DFT results

PBEsol+D3 run on defect chalcopyrite CdGa2Se4 [I-4], on the lattice of CdAl2Se4 finished: electron effective mass = 0.13 m0 [experiment: unstrained CdGa2Se4 (I-4): electron mass 0.14 m_e (single crystal, 13 K, analysis of measured exciton spectra)]
optB88-vdW run on chalcopyrite GaLiTe2 [#122], at 1 GPa (remark: doubtful) finished: electron effective mass = 0.20 m0
MS2 run on GeO4Si [#65] finished: electron effective mass = 0.33 m0
DFT-PBE run on CMgN2 [#166], +1.2% biaxial strain in the (0001) plane finished: electron effective mass = 0.92 m0
DFT-PBE run on Cd2MgTe3 [#156] finished: electron effective mass = 0.10 m0
DFT-PBEsol run on B2NP [#115], -1% biaxial strain in the (001) plane (remark: doubtful) finished: electron effective mass = 0.31 m0
GLLB-SC run on AlAs4Ga2In [#115] finished: electron effective mass = 0.06 m0
DFT (LDA) run on c-BP, -1.2% biaxial strain in the (001) plane finished: electron effective mass = 0.31 m0 [experiment: unstrained BP (zincblende, F-43m): electron mass 0.67 m_e (300 K)]
DFT-PBE run on β-CSi finished: electron effective mass = 0.29 m0 [experiment: electron mass 0.31 m_e (zincblende)]
r2SCAN+D3(BJ) run on GaHSiSr [#156], +2% biaxial strain in the (0001) plane, other dimensions held finished: electron effective mass = 0.27 m0
DFT-PBEsol run on 3R-CuLaO2 (remark: doubtful) finished: electron effective mass = 0.74 m0
LDA (VWN) run on ScInAlN3 [P3m1] finished: electron effective mass = 0.52 m0
SCAN run on cubic AsB [#216], +4.5% uniaxial strain along [111] finished: electron effective mass = 0.32 m0
DFT (LDA) run on BeS2Zn [#115], -3.6% uniaxial strain along [100] finished: electron effective mass = 0.39 m0
DFT-PBEsol run on fluorite CdF2, at 2.5 GPa finished: electron effective mass = 0.37 m0 [experiment: CdF2 (Fm-3m) at ambient pressure: electron mass 0.4 m_e]
DFT (LDA) run on zinc-blende ZnS [F-43m] finished: electron effective mass = 0.16 m0 [experiment: electron mass 0.2 m_e (infrared cyclotron resonance in pulsed fields)]
DFT-PBEsol run on O4SiSn [#82], on the lattice of GeSiO4 finished: electron effective mass = 0.53 m0
PBE+D3(BJ) run on B3 BeTe, +0.5% uniaxial strain along [111] finished: electron effective mass = 0.29 m0
DFT-PBEsol run on w-BN finished: electron effective mass = 0.41 m0
optB88-vdW run on InN2Sc [#115], +0.5% biaxial strain in the (001) plane finished: electron effective mass = 0.27 m0
DFT-PBEsol run on zinc-blende AlP, +1.5% biaxial strain in the (001) plane (remark: doubtful: the result may have an error that comes from the set-up or the analysis) finished: electron effective mass = 0.34 m0
DFT-PBEsol run on sphalerite SeZn, +2% uniaxial strain along [001] finished: electron effective mass = 0.09 m0 [experiment: unstrained SeZn (F-43m): electron mass 0.13 m_e]
DFT-PBEsol run on KScTe2 [#166] finished: electron effective mass = 0.59 m0
DFT (LDA) run on antifluorite Rb2S, at 4 GPa finished: electron effective mass = 0.32 m0